Calculated properties

* AlScGaIn3P6 (C2): MS0 volume 24.1 Å³/atom
* La4Te2SeS (P2/m): HSE06 volume 30.1 Å³/atom
* AgSnSb (F-43m): PBEsol volume 25.5 Å³/atom
* palmierite-type Nb2Ba3O8: MACE-MPA-0 (machine-learned potential) volume 18.4 Å³/atom; vs measured: volume 17.29 Å³/atom (diffraction)
* Ca4MnCu5Ni2As8 (I-42m): r²SCAN volume 17.5 Å³/atom
* AlCr3ZnMnSe8 (R3m): HSE06 volume 21.4 Å³/atom
* α-PbO2-type GeO2 (Pbcn): PBEsol volume 9.2 Å³/atom; vs measured: GeO2 (P42/mnm): volume 9.21 Å³/atom (diffraction)
* AgRhSr2N (P4/mmm): LDA volume 20.6 Å³/atom
* V2ScB6 (P6/mmm): r2SCAN+D3(BJ)-ATM volume 8.3 Å³/atom
* corundum-type Nb2Mg4O9: PBEsol volume 10.7 Å³/atom; vs measured: volume 10.79 Å³/atom (diffraction)
* CuSc5Se5S3 (Cm): PBEsol volume 22.3 Å³/atom
* InCoTi2 (C2/m): r2SCAN+rVV10 volume 16.5 Å³/atom
* CsVCl6 (C2/m): HSE06 volume 33.3 Å³/atom
* GaY3S6 (Cmc21): MACE-MPA-0 (machine-learned potential) volume 23.1 Å³/atom
* CrCoP2 (Pmc21): MACE-MPA-0 (machine-learned potential) volume 11.9 Å³/atom
* In5Hf2 (P4/mbm): r2SCAN+SOC volume 23.2 Å³/atom
* AlLuZnSeTe3 (P1): SevenNet-l3i5 (machine-learned potential) volume 33.1 Å³/atom
* Ni5Cu3Ru (Imm2): HSE06 (remark: doubtful: the cell isn't fully relaxed) volume 12.1 Å³/atom
* AgBC4P2N2 (Cmm2): PBEsol volume 21.9 Å³/atom
* MoHfGe (Pnma): PET-OMat-S (machine-learned potential) volume 17.3 Å³/atom
* Al8Ag8CaSr3 (I4mm): HSE06 volume 22.0 Å³/atom
* NiCu2Si (I-4m2): r2SCAN+rVV10 volume 11.0 Å³/atom
* In2Ni5Cu (Amm2): r²SCAN volume 12.8 Å³/atom
* Hf4CoBi2 (I4/mcm): PET-OMat-S (machine-learned potential) volume 22.8 Å³/atom